DFT results

Task: estimate the vdW-DF-cx result for MnGeO3 (space group Pbca).
Answer: lattice constant a 5.459 Å, length of lattice vector b 19.325 Å and c-axis lattice parameter 9.217 Å
Experimentally, MnGeO3 (Pbca) has a = 5.477, b = 19.267, c = 9.248 Å (diffraction, on the paper's own axes).

Q: What does revTPSS give for B11 TiAg (space group P4/nmm)?
A: The lattice constant a is 2.882 Å and the c-axis lattice parameter is 8.043 Å.
In the lab, it shows a = 4.11 Å (tP4).

Task: estimate the HSE06 hybrid DFT result for GaAs (gallium arsenide).
Answer: lattice constant a 5.683 Å
Measurements on it find a = 5.65 Å (zincblende, 298 K).

Task: estimate the revPBE+D3 result for V$_2$CAs (space group P6$_3$/mmc, hexagonal).
Answer: lattice constant a 3.043 Å and c-axis lattice parameter 11.228 Å
When it is measured, a = 3.11, c = 11.3 Å (MAX phase).

Task: estimate the RPBE result for Sn$_4$As$_3$ (space group R-3m, rhombohedral).
Answer: lattice constant a 4.188 Å and c-axis lattice parameter 37.346 Å
Experimentally, it has a = 4.087, c = 36.045 Å (X-ray diffraction).

Q: What does r2SCAN+D3 give for TiAl3-type VPt$_3$?
A: The lattice constant a is 3.843 Å and the c-axis lattice parameter is 7.867 Å.
As measured, it has a = 3.861, c = 7.824 Å (diffraction).

Q: What does PBE0 give for TiOBr (space group Pmmn)?
A: The lattice constant a is 3.515 Å, the length of lattice vector b is 3.774 Å and the c-axis lattice parameter is 9.477 Å.
In experiments on TiOBr (Pmmn), a = 3.485 Å (short in-plane axis, on the paper's own axes).

Task: estimate the r2SCAN meta-GGA result for rock salt calcium sulfide (space group Fm-3m, cubic).
Answer: lattice constant a 5.696 Å
In the lab, it shows a = 5.68 Å (NaCl type, 298 K).

Q: What does GGA-PBEsol give for RbPb$_2$Br$_5$ (space group I4/mcm, tetragonal)?
A: The lattice constant a is 8.342 Å and the c-axis lattice parameter is 14.637 Å.
In experiments on it, a = 8.43, c = 14.5 Å (K3_4).

Q: What does RPBE give for BiCuOSe (space group P4/nmm)?
A: The lattice constant a is 3.990 Å and the c-axis lattice parameter is 9.242 Å.
Experiment gives it a = 3.921, c = 8.913 Å (ZrCuSiAs-type tetragonal, powder, XRD refinement).

Task: estimate the r2SCAN+rVV10 result for cubic ruthenium diselenide.
Answer: lattice constant a 5.951 Å
Experiment gives it a = 5.92 Å (C2 (pyrite type)).

Q: What does r2SCAN meta-GGA give for chalcopyrite zinc germanium arsenide (space group I-42d, tetragonal)?
A: The lattice constant a is 5.672 Å and the c-axis lattice parameter is 11.203 Å.
In the lab, it shows a = 5.671, c = 11.153 Å (experimental value quoted from earlier work).